First-principles data

Q: What does DFT-PBE give for corundum vanadium(III) oxide (R-3c) (under 15 GPa)?
A: The magnetic moment is 0.43 μB per atom.

Q: What does PBE+U give for Ir3NiO6 (Cmmm)?
A: The magnetic moment is 0.18 μB per atom.

Task: estimate the PBE+U result for Gd2Ni3GeSi (P2_1/c).
Answer: magnetic moment 2.09 μB per atom

Q: What does revTPSS give for MgCuF4 (Cmmm)?
A: The magnetic moment is 0.17 μB per atom.

Q: What does DFT-PBE give for ScFe12B6 (R-3m)?
A: The magnetic moment is 1.00 μB per atom.

Q: What does DFT (LDA) give for a 2D sheet of WVS2Te2 (keeping the WMoS2Te2 lattice)?
A: The magnetic moment is 0.00 μB per atom.

Task: estimate the DFT-PBE result for HfVSe4 (P4/mmm).
Answer: magnetic moment 0.33 μB per atom

Task: estimate the AM05 result for nickel(II) orthosilicate spinel (-2.4% equibiaxial strain in (111)).
Answer: magnetic moment 0.57 μB per atom

Q: What does PBE+U give for Mn2NiO3 (P-3m1)?
A: The magnetic moment is 0.00 μB per atom.

Task: estimate the DFT-r2SCAN result for CsFeBr4 (P4/mmm) (keeping the RbFeBr4 lattice).
Answer: magnetic moment 0.00 μB per atom

Q: What does DFT-r2SCAN give for cobalt(II) chloride (C2/m) (remark: not the ground state)?
A: The magnetic moment is 0.00 μB per atom.

Task: estimate the DFT-PBEsol result for Co4NiGe (P-6m2).
Answer: magnetic moment 0.87 μB per atom

Q: What does DFT-PBE give for Sr2TiMnO6 (P4/mmm) (remark: not the ground state)?
A: The magnetic moment is 0.30 μB per atom.

Q: What does DFT (LDA) give for Sn3CuO4 (P4mm) (remark: doubtful: the run may have ended in a false, metastable or unconverged electronic or spin state)?
A: The magnetic moment is 0.04 μB per atom.

Task: estimate the DFT-PBE result for L10 NiFe (under biaxial strain of +3% in the (100) plane, other dimensions fixed).
Answer: magnetic moment 1.62 μB per atom
Experiment gives unstrained NiFe (alloy, Fm-3m) a saturation moment per atom of 1.64 μB (magnetic induction).

Q: What does DFT (LDA) give for Fe2Co3Ni3 (Pmmm) (+4.5% biaxial strain in the (001) plane)?
A: The magnetic moment is 1.51 μB per atom.